Computed values

Task: estimate the WC result for inverse perovskite Sr₃NSb (remark: doubtful: the gap is so narrow that the bands may be crossed or inverted).
Answer: calculated band gap 0.14 eV
As measured, Sr3NSb (Pm-3m) has an optical gap of 1.15 eV (at an unstated temperature, by diffuse reflectance, on a powder).

Task: estimate the GW (G0W0 from PBEsol) result for tetragonal GaB₂N₂P (I-4m2, #119) (biaxially strained by +3.6% in the (001) plane).
Answer: calculated band gap 1.81 eV

Q: What does vdW-DF-C09 give for tetragonal diplatinum silicide ([100] axis strained uniaxially by +0.75%)?
A: The calculated band gap is 0.00 eV.

Q: What does HSE06@PBE give for trigonal MgZnO₂ (P3m1, #156) (biaxially strained by -1% in the (0001) plane)?
A: The calculated band gap is 3.60 eV.
Experimentally, MgZnO2 (alloy, P63mc) has a band gap of 4.5 eV (film).

Q: What does HSE06@PBE give for trigonal InAlP₂ (P3m1, #156)?
A: The calculated band gap is 2.17 eV.
Measurements on In0.5Al0.5P (zincblende random alloy, F-43m) find a smallest direct gap of 2.6 eV (film, low-temperature optical absorption).

Task: estimate the hybrid DFT (HSE06) result for rock-salt lithium hydride (under 20 GPa pressure).
Answer: calculated band gap 3.76 eV

Task: estimate the r2SCAN+D4 result for body-centered cubic potassium.
Answer: calculated band gap 0.00 eV
As measured, it has a band gap of 0 eV (a metal, no gap).

Q: What does DFT (PBEsol) give for cubic Nb₆SnSb (Pm-3, #200)?
A: The calculated band gap is 0.00 eV.

Q: What does hybrid DFT (HSE06) give for zinc-blende beryllium sulfide (F-43m, #216)?
A: The calculated band gap is 4.05 eV.
In experiments on it, the band gap is 5.5 eV.

Task: estimate the GW (G0W0 from PBE) result for zinc-blende aluminum antimonide ([110] axis strained uniaxially by -1.5%).
Answer: calculated band gap 1.57 eV
When unstrained AlSb (F-43m) is measured, the band gap is 1.6 eV (300 K).

Task: estimate the DFT (PBEsol) result for rhombohedral AuGaO₂ (R-3m, #166).
Answer: calculated band gap 0.00 eV

Q: What does HSE06@PBE give for BN (F-43m) (-1.5% biaxial strain in the (001) plane)?
A: The calculated band gap is 5.67 eV.
Measurements on unstrained BN (cubic, F-43m) find a band gap of 6.2 eV (indirect).

Task: estimate the hybrid DFT (HSE06) result for cubic Hf₃ZrN₄ (Pm-3m, #221).
Answer: calculated band gap 0.00 eV

Q: What does DFT (r2SCAN) give for hexagonal IrAg (P-6m2, #187)?
A: The calculated band gap is 0.00 eV.

Task: estimate the HSEsol result for tetragonal In₄P₃Sb (I-42m, #121).
Answer: calculated band gap 0.88 eV

Task: estimate the HSE06@PBE result for sphalerite zinc telluride.
Answer: calculated band gap 2.21 eV
Experiment gives it a band gap of 2.28 eV (zincblende, 300 K).

Q: What does GW (G0W0 from PBE) give for Al2AsSb (P-4m2) (+2% biaxial strain in the (001) plane, other dimensions held)?
A: The calculated band gap is 1.34 eV.

Task: estimate the DFT (PBE) result for MgZnSe2 (P3m1).
Answer: calculated band gap 1.69 eV

Q: What does DFT (PBEsol) give for orthorhombic BaSn (Cmcm, #63)?
A: The calculated band gap is 0.00 eV.

Q: What does GW (G0W0 from PBE) give for MgBe2N2 (P-3m1) (-1% uniaxial strain along [0001])?
A: The calculated band gap is 5.71 eV.

Q: What does HSE06@PBE give for antifluorite Rb2Se (Fm-3m)?
A: The calculated band gap is 2.65 eV.

Q: What does HSE06@PBE give for rhombohedral KYS₂ (R-3m, #166) (biaxially strained by +1.5% in the (0001) plane)?
A: The calculated band gap is 3.46 eV.
In the lab, KYS2 (R-3m) shows a band gap of 4.01 eV (doped, band edge in photoluminescence excitation).

Task: estimate the DFT (PBEsol) result for tetragonal Rb₃VO₈ (I-42m, #121).
Answer: calculated band gap 1.11 eV

Task: estimate the GW (G0W0 from PBE) result for half-Heusler TiPdGe (under 20 GPa pressure).
Answer: calculated band gap 0.95 eV